## Li₂GeO₃ in P2₁2₁2₁
HSE06 hybrid DFT results
calculated VBM–CBM gap: 5.35 eV
experiment: Li2GeO3 (Cmc21): optical gap 6.0 eV

## IrPdCuGa in F4̄3m, +2% biaxial strain in the (001) plane
HSEsol+SOC results
calculated VBM–CBM gap: 0.00 eV

## SrSnHgO₂Br₂ in Cm
HSE12s results
calculated VBM–CBM gap: 3.14 eV

## CdMg₂S₂Se in R3m, at 8 GPa
HSE06 hybrid DFT results
calculated VBM–CBM gap: 2.84 eV

## Sn₄SiS₄Se₆ in P3m1
DFT-LDA results
calculated VBM–CBM gap: 0.17 eV

## CsMgAuS₂ in Cmme
HSE06 hybrid DFT results
calculated VBM–CBM gap: 3.07 eV

## AgAlSe₂ in P4̄m2
HISS results
calculated VBM–CBM gap: 2.32 eV
experiment: AgAlSe2 (chalcopyrite, I-42d): band gap 2.55 eV

## AlB2-type ScZn₂
DFT (PBEsol) results
calculated VBM–CBM gap: 0.00 eV

## Ti₄C₂PSe in P6̄m2
TPSS results
calculated VBM–CBM gap: 0.00 eV

## Hf₂Cr₃Mn in R3̄m, +3.6% uniaxial strain along [11-20], other dimensions held
HISS results
calculated VBM–CBM gap: 0.00 eV

## TeO₂ in Fdd2
DFT (PBEsol) results
remark: doubtful: it relaxed to a cell whose proportions differ from the given one's by over 8%
calculated VBM–CBM gap: 3.35 eV
experiment: TeO2 (P41212): optical gap 3.5 eV

## ScTi₃Ag₄ in I4mm
DFT (PBEsol) results
calculated VBM–CBM gap: 0.00 eV